Computed values

compound; space group; functional; result; experimental value
LiAlO2 (lithium metaaluminate); I-42d; r²SCAN; volume 10 A^3/atom; LiAlO2 (P41212): volume 10.52 Å³/atom (diffraction)
TlTi6O4N4; P21/m; r²SCAN; "ρ 5.70 g/cc; ΔE vs. competing phases 64 meV atom⁻¹; cohesive energy per atom 6.35 eV atom⁻¹; DOS(EF) 0.34 per eV per atom"; -